Compound & Symmetry & Case & Method & Volume [Å³ per atom] & expt. \\
\hline
ferroelectric LiNbO3 & R3c & - & vdW-DF-C09 & 11 & volume = 10.62 Å³/atom (diffraction) \\
hexagonal La-Pd compound LaPd$_{5}$ & P6/mmm & +3% biaxial strain in the (0001) plane & SCAN & 19 & unstrained LaPd5 (P6/mmm): volume = 17.97 Å³/atom (diffraction) \\
SnGaSbS4 & I-4m2 & - & PET-MAD-S 1.6 (machine-learned potential) & 22 & - \\
cubic LaFeO3 & Pm-3m & - & SevenNet-0 (machine-learned potential) & 12 & LaFeO3 (Pnma): volume = 12.11 Å³/atom (diffraction) \\
orthorhombic lanthanum yttrium copper oxide (LaYCuO$_{4}$) & Aem2 & -1.2% biaxial strain in the (010) plane & GGA-PBE & 13 & - \\
rhombohedral NbScCS & R3m & -1.6% uniaxial strain along [0001] & PET-OMAD-S (machine-learned potential) & 14 & - \\
O3-type NaCrS2 & R-3m & -3% biaxial strain in the (0001) plane & GGA-PBE & 17 & unstrained NaCrS2 (R-3m): volume = 17.67 Å³/atom (4 K, diffraction) \\
anatase HfO2 & I41/amd & - & LDA & 13 & HfO2 (P21/c): volume = 11.53 Å³/atom (diffraction) \\